Simulation summary

[HSE06] Br2Cl2CuRb2 in #64, (001) face, 3.6 Å thick: ionization potential = 6.84 eV
[vdW-DF2] RbSbSr in #129, (100) face, 8.4 Å thick: ionization potential = 2.81 eV
[rev-vdW-DF2] S3SeW2 in #8, ultrathin sheet, 1-layer (remark: doubtful): ionization potential = 5.94 eV
[r²SCAN+rVV10] CaGe2As2 in R-3m, sheet, 3 layers: ionization potential = 3.86 eV
[r²SCAN+D3(BJ)] Br3LiSn, neutral missing tin atom in a sheet, 20-atom simulation cell (remark: doubtful): ionization potential = 6.28 eV
[GGA-PBEsol] calcium tin oxide in #148, (11-20) face, 11.0 Å thick: ionization potential = 6.35 eV [lab value: CaSnO3 (Pnma): ionisation energy = 8.207 eV (film, 17 nm, in situ UPS)]
[GGA-PBEsol] F2OPt, ultrathin sheet: ionization potential = 8.83 eV
[HSE06] Tl4SSe in C2/m, (010) surface, 6.5 Å film: ionization potential = 4.32 eV
[LDA] cesium peroxide in #64, (110) face, 8.0 Å thick: ionization potential = 1.75 eV
[r²SCAN] Cl2Cs in #139, (110) face, 10.0 Å thick: ionization potential = 6.13 eV
[GGA-PBEsol] Cd2HgSe2Te in #8, (010) face, 4.4 Å thick: ionization potential = 5.47 eV
[HLE16] C3HfSi2 in #44, (100) face, 9.6 Å thick: ionization potential = 5.17 eV
[LDA+U+SOC] CsI3Ni in #194, (10-10) face, 6.8 Å thick (remark: not the ground state): ionization potential = 4.99 eV
[GGA-PBEsol] In2Te3 in R-3c, (0001) surface, 10.0 Å film: ionization potential = 5.45 eV
[optB88-vdW] O7Sc2Zr2 in #12, (010) face, 13.3 Å thick: ionization potential = 6.81 eV
[HSE06] Pb4SSe4Sn in #87, (100) face, 14.3 Å thick: ionization potential = 4.60 eV
[HSE06] bismuth(III) sulfide in #167, (0001) face, 6.2 Å thick: ionization potential = 5.36 eV
[GGA-PBEsol] strontium pyrovanadate in #12, (110) face, 5.9 Å thick: ionization potential = 6.21 eV
[HSE06] CsMoO6Te in #149, (11-20) face, 10.7 Å thick: ionization potential = 8.03 eV
[mTASK] I6Mg2Sr in #12, ultrathin sheet, 1-layer: ionization potential = 7.02 eV
[r²SCAN] FrLuSe2, (11-20)-oriented film, thickness t ≈ 8 Å (ordered-cell indices), Rb substitution at the outermost Fr sites: ionization potential = 4.53 eV
[GGA-PBEsol] tantalum dioxide in #14, (010) face, 7.2 Å thick: ionization potential = 4.37 eV
[TASK] mercuric selenide in #59, (100) face, 10.8 Å thick: ionization potential = 5.64 eV [lab value: HgSe (F-43m): ionisation energy = 5.8 eV (photoelectric threshold)]
[GGA-PBEsol] In3Al2Sb5 in R3m, (11-20) surface, 6.8 Å film: ionization potential = 4.75 eV